Computed values

| Formula | Space group | observed | Theory | Remark | Result |
|---|---|---|---|---|---|
| Li₂LaPb | No. 225 | - | DFT-PBE | - | C44 22.58 GPa; Voigt-Reuss-Hill Poisson ratio ν_VRH 0.244; polycrystalline P-wave velocity 3.322 km/s; transverse elastic wave velocity in the polycrystal 1.934 km/s; Debye temperature derived from elastic moduli 225.8 K |
| Mg₂ZrSiO₆ | No. 146 | - | SevenNet-0 (machine-learned potential) | - | C44 69.84 GPa |
| InScO₃ | No. 194 | - | MACE-MPA-0 (machine-learned potential) | - | C44 61.71 GPa; Voigt-Reuss-Hill Poisson ratio ν_VRH 0.326; polycrystalline P-wave velocity 6.418 km/s; transverse elastic wave velocity in the polycrystal 3.260 km/s; Debye temperature derived from elastic moduli 460.5 K |
| La₂NiAlO₆ | No. 123 | - | PET-OMat-S (machine-learned potential) | - | C44 104.0 GPa; Voigt-Reuss-Hill Poisson ratio ν_VRH 0.267; polycrystalline P-wave velocity 6.657 km/s; transverse elastic wave velocity in the polycrystal 3.754 km/s; Debye temperature derived from elastic moduli 553.9 K |
| Ta₂In₃ | No. 83 | - | PET-OMat-S (machine-learned potential) | - | C44 50.26 GPa |
| face-centered cubic Ir | - | C44 268.82 GPa (single crystal, 298 K), Poisson's ratio 0.26 (fcc, 298 K, annealed), longitudinal speed of sound 5.38 km/s (298 K), transverse speed of sound 3.145 km/s (298 K, quasi-isotropic), Debye temperature 420 K (calorimetric, limit T to 0 K) | r²SCAN+rVV10 | - | C44 280.0 GPa; Voigt-Reuss-Hill Poisson ratio ν_VRH 0.243; polycrystalline P-wave velocity 5.624 km/s; transverse elastic wave velocity in the polycrystal 3.279 km/s; Debye temperature derived from elastic moduli 446.9 K |
| SnSi₇ | No. 121 | - | GFN1-xTB (tight binding) | - | C44 51.74 GPa; Voigt-Reuss-Hill Poisson ratio ν_VRH 0.291; empirically estimated Vickers hardness 6.305 GPa; polycrystalline P-wave velocity 7.043 km/s; transverse elastic wave velocity in the polycrystal 3.824 km/s; Debye temperature derived from elastic moduli 447.2 K |
| calcite-type VBO₃ | - | - | PET-OMat-S (machine-learned potential) | - | C44 68.49 GPa; Voigt-Reuss-Hill Poisson ratio ν_VRH 0.315; polycrystalline P-wave velocity 8.681 km/s; transverse elastic wave velocity in the polycrystal 4.514 km/s; Debye temperature derived from elastic moduli 712.7 K |
| Pt | Fm-3m | C44 76.5 GPa (fcc) | DFT-PBE | - | C44 60.57 GPa |
| 4H-Ge | No. 194 | Ge (Fd-3m): Poisson's ratio 0.28, microindentation hardness 800 kgf/mm² (single crystal), longitudinal speed of sound 5400 m/s (low frequency), transverse speed of sound 3.26 km/s; Ge (diamond type, Fd-3m): Debye temperature 360 K | GFN1-xTB (tight binding) | - | C44 27.63 GPa; Voigt-Reuss-Hill Poisson ratio ν_VRH 0.306; empirically estimated Vickers hardness 4.684 GPa; polycrystalline P-wave velocity 4.739 km/s; transverse elastic wave velocity in the polycrystal 2.504 km/s; Debye temperature derived from elastic moduli 287.4 K |
| HfZrNbN₃ | No. 156 | - | PET-OMat-S (machine-learned potential) | - | C44 172.8 GPa; Voigt-Reuss-Hill Poisson ratio ν_VRH 0.295; polycrystalline P-wave velocity 6.569 km/s; transverse elastic wave velocity in the polycrystal 3.541 km/s; Debye temperature derived from elastic moduli 519.8 K |
| Ag₂TaNbO₆ | No. 83 | - | MACE-MPA-0 (machine-learned potential) | - | C44 56.11 GPa; Voigt-Reuss-Hill Poisson ratio ν_VRH 0.288; polycrystalline P-wave velocity 5.875 km/s; transverse elastic wave velocity in the polycrystal 3.205 km/s; Debye temperature derived from elastic moduli 456.4 K |
| In₂TeSe | No. 160 | - | PET-OMat-S+D3(BJ) (machine-learned potential) | - | C44 8.90 GPa; Voigt-Reuss-Hill Poisson ratio ν_VRH 0.292 |
| rock-salt LaS | - | Debye temperature 276 K (calorimetric, low-temperature specific heat) | DFT (r2SCAN) | - | C44 24.97 GPa; Voigt-Reuss-Hill Poisson ratio ν_VRH 0.285; polycrystalline P-wave velocity 5.039 km/s; transverse elastic wave velocity in the polycrystal 2.764 km/s; Debye temperature derived from elastic moduli 311.6 K |
| akimotoite (MgSiO₃) | No. 148 | C44 104 GPa (single crystal, Brillouin spectroscopy at room conditions), Poisson's ratio 0.24 (akimotoite), longitudinal speed of sound 10.1 km/s (ilmenite, 298 K, isotropic average from elastic moduli), transverse speed of sound 5.9 km/s (ilmenite, 298 K, VRH aggregate from single-crystal moduli), Debye temperature 943 K (ilmenite, 298 K, from elastic constants, from room-temperature elastic moduli) | PET-MAD-S 1.6 (machine-learned potential) | - | C44 106.6 GPa; Voigt-Reuss-Hill Poisson ratio ν_VRH 0.228; polycrystalline P-wave velocity 9.982 km/s; transverse elastic wave velocity in the polycrystal 5.922 km/s; Debye temperature derived from elastic moduli 947.1 K |
| MnFePt6 | P4/mmm | - | SevenNet-0 (machine-learned potential) | - | C44 58.66 GPa |
| LiInSe₂ | No. 156 | LiInSe2 (Pna21): Debye temperature 265 K (calorimetric, adiabatic microcalorimetry from 2 K) | PET-MAD-S 1.6 (machine-learned potential) | - | C44 9.35 GPa; Voigt-Reuss-Hill Poisson ratio ν_VRH 0.310; polycrystalline P-wave velocity 3.309 km/s; transverse elastic wave velocity in the polycrystal 1.734 km/s; Debye temperature derived from elastic moduli 194.3 K |
| Co₃NiSn₄ | No. 146 | - | PET-OMat-S (machine-learned potential) | - | C44 42.42 GPa |
| VGeSi | No. 107 | - | PET-OMat-S (machine-learned potential) | - | C44 152.9 GPa |
| WAs₂ | No. 194 | - | MACE-MPA-0 (machine-learned potential) | - | C44 12.42 GPa; Voigt-Reuss-Hill Poisson ratio ν_VRH 0.369; polycrystalline P-wave velocity 4.091 km/s; transverse elastic wave velocity in the polycrystal 1.864 km/s; Debye temperature derived from elastic moduli 234.9 K |
| In₂AlSb₃ | No. 119 | - | PBE+D3 | - | C44 29.44 GPa; Voigt-Reuss-Hill Poisson ratio ν_VRH 0.281; empirically estimated Vickers hardness 3.495 GPa; polycrystalline P-wave velocity 3.862 km/s; transverse elastic wave velocity in the polycrystal 2.133 km/s; Debye temperature derived from elastic moduli 218.8 K |
| GaAl₂P₂N | No. 156 | - | DFT-PBEsol | - | C44 47.33 GPa; Voigt-Reuss-Hill Poisson ratio ν_VRH 0.288; empirically estimated Vickers hardness 7.689 GPa; polycrystalline P-wave velocity 7.199 km/s; transverse elastic wave velocity in the polycrystal 3.927 km/s; Debye temperature derived from elastic moduli 509.8 K |
| LaRh₂InPb | No. 107 | - | MACE-MPA-0 (machine-learned potential) | - | C44 11.44 GPa; Voigt-Reuss-Hill Poisson ratio ν_VRH 0.425; polycrystalline P-wave velocity 3.205 km/s; transverse elastic wave velocity in the polycrystal 1.159 km/s; Debye temperature derived from elastic moduli 136.6 K |
| t-Te | - | C44 30.94 GPa (single crystal), Poisson's ratio 0.33 (hexagonal), longitudinal speed of sound 2610 m/s (hexagonal, 293 K), transverse speed of sound 1.41 km/s (polycrystal, 98% dense, ultrasonic pulse-echo), Debye temperature 153 K (low temperature limit) | DFT-PBE | doubtful | C44 33.38 GPa; Voigt-Reuss-Hill Poisson ratio ν_VRH 0.211; polycrystalline P-wave velocity 2.739 km/s; transverse elastic wave velocity in the polycrystal 1.657 km/s; Debye temperature derived from elastic moduli 167.6 K |
| SnGeO₄ | No. 113 | - | SevenNet-l3i5 (machine-learned potential) | - | C44 100.3 GPa; Voigt-Reuss-Hill Poisson ratio ν_VRH 0.269; polycrystalline P-wave velocity 7.087 km/s; transverse elastic wave velocity in the polycrystal 3.984 km/s; Debye temperature derived from elastic moduli 590.7 K |
| body-centered tetragonal ZnO | - | ZnO (P63mc): Debye temperature 415 K; ZnO (hexagonal, point group 6mm, P63mc): longitudinal speed of sound 6.4 km/s (single crystal, extensional mode); ZnO (wurtzite, P63mc): Poisson's ratio 0.353 (single crystal, average computed from measured stiffnesses); ZnO (zincite, P63mc): transverse speed of sound 2.803 km/s (polycrystal, 298 K, 99% dense, ultrasonic interferometry) | rigid-ion Morse (force field) | - | C44 34.84 GPa; Voigt-Reuss-Hill Poisson ratio ν_VRH 0.401; polycrystalline P-wave velocity 5.630 km/s; transverse elastic wave velocity in the polycrystal 2.285 km/s; Debye temperature derived from elastic moduli 335.1 K |
| Mn2PI | R-3m | - | SevenNet-0 (machine-learned potential) | not the ground state; doubtful: it relaxed to a cell whose proportions differ from the given one's by over 8% | C44 16.93 GPa; Voigt-Reuss-Hill Poisson ratio ν_VRH 0.251; polycrystalline P-wave velocity 3.903 km/s; transverse elastic wave velocity in the polycrystal 2.250 km/s; Debye temperature derived from elastic moduli 268.8 K |
| Sr₂SbF | No. 123 | - | SevenNet-0 (machine-learned potential) | - | C44 12.79 GPa; Voigt-Reuss-Hill Poisson ratio ν_VRH 0.298; polycrystalline P-wave velocity 3.599 km/s; transverse elastic wave velocity in the polycrystal 1.931 km/s; Debye temperature derived from elastic moduli 206.6 K |
| GaAlSb₂ | No. 156 | Al0.5Ga0.5Sb (alloy, F-43m): Knoop hardness 335 kgf/mm² (polycrystal) | PET-MAD-S 1.6 (machine-learned potential) | - | C44 23.71 GPa; Voigt-Reuss-Hill Poisson ratio ν_VRH 0.258; empirically estimated Vickers hardness 4.417 GPa; polycrystalline P-wave velocity 4.306 km/s; transverse elastic wave velocity in the polycrystal 2.461 km/s; Debye temperature derived from elastic moduli 264.2 K |
| Ga₃PAs₂ | No. 156 | - | GFN1-xTB (tight binding) | - | C44 28.12 GPa; Voigt-Reuss-Hill Poisson ratio ν_VRH 0.284; empirically estimated Vickers hardness 4.609 GPa; polycrystalline P-wave velocity 4.694 km/s; transverse elastic wave velocity in the polycrystal 2.577 km/s; Debye temperature derived from elastic moduli 298.7 K |
| cubic perovskite RbPbBr₃ | - | - | DFT-PBEsol | - | C44 3.24 GPa; Voigt-Reuss-Hill Poisson ratio ν_VRH 0.333 |
| Bi₂SeTe₂ | No. 160 | - | PET-OMAD-S+D3(BJ) (machine-learned potential) | - | C44 39.64 GPa; Voigt-Reuss-Hill Poisson ratio ν_VRH 0.284 |